When Cu₂₆Sr₃O₁₆ (No. 155) is calculated with r2SCAN+U, the cell volume per atom is 14 Å3/atom.
When GaCdRbCs₂Te₄ (No. 19) is calculated with HSE06, the cell volume per atom is 43 Å3/atom.
When Na₄EuC₃N₆ (No. 229) is calculated with r²SCAN, the cell volume per atom is 14 Å3/atom.
We ran r²SCAN on Si₃P₄ (No. 12) and found that its cell volume per atom is 24 Å3/atom.
When Na₂Cu₃Se₄O₁₂ (No. 2) is calculated with r2SCAN+U, the cell volume per atom is 16 Å3/atom.
We ran PBEsol on Al₂PmGe₂ (No. 164) and found that its cell volume per atom is 21 Å3/atom.
When KNa8V3O3S9 (P21) is calculated with PBEsol, the cell volume per atom is 22 Å3/atom.
As measured, GaN (P63mc) has a volume of 11.52 Å³/atom (diffraction). We ran r²SCAN on gallium mononitride and found that its cell volume per atom is 11 Å3/atom.
When TaTiSc₃ (No. 62) is calculated with r²SCAN, the cell volume per atom is 22 Å3/atom.
We ran r²SCAN on N-melilite (Y₂Si₃O₃N₄) and found that its cell volume per atom is 12 Å3/atom.
We ran r²SCAN on Mg2CoH6 (Cm) and found that its cell volume per atom is 9 Å3/atom.
When TiCrO₃ (No. 5) is calculated with r2SCAN+U, the cell volume per atom is 10 Å3/atom.
We ran SCAN on GeRu₃O₈ (No. 47) and found that its cell volume per atom is 10 Å3/atom.
We ran r²SCAN on Ca4Gd4Ti4Ta3NbO28 (P2/m) and found that its cell volume per atom is 12 Å3/atom.
When As2S3 (P21/c) is measured, the volume is 23.38 Å³/atom (diffraction). We ran r2SCAN+rVV10 on arsenious sulfide (No. 5) and found that its cell volume per atom is 24 Å3/atom.
We ran r2SCAN+U on Mo₃FeCa₂O₁₂ (No. 15) and found that its cell volume per atom is 12 Å3/atom.